KRaCl3 [Cmcm] by DFT-HSE06 -> calculated bandgap 6.16 eV
LiV2O5 [Pnma] by r²SCAN+U -> ΔEf -2.44 eV/atom
KNbV2O8 [Pnma] by r²SCAN+rVV10 -> ΔEf -2.66 eV/atom
Cs2TlCuF6 [C2/m] by DFT-r2SCAN -> mass density 5.78 g cm⁻³, signed distance to the hull of all other phases (positive above) 34 meV/atom, atomisation energy per atom 3.63 eV/atom
FeAsO4 (ferric arsenate) [P3121] by DFT-PBE -> ΔEf -1.21 eV/atom; vs experiment: FeAsO4 (P21/c): formation enthalpy -899 kJ/mol, or -1.553 eV/atom (298.15 K, calorimetry)
FeNi6Ge [Fm-3m] by DFT-r2SCAN -> mass density 9.09 g cm⁻³, signed distance to the hull of all other phases (positive above) 30 meV/atom, atomisation energy per atom 4.72 eV/atom, DOS at EF 0.62 per eV per atom
chalcopyrite GaAlAs2 by DFT-HSE06 -> calculated bandgap 2.08 eV
PbSnMo2S6 [P2] by r²SCAN+rVV10 -> magnetization M 0.00 μB/atom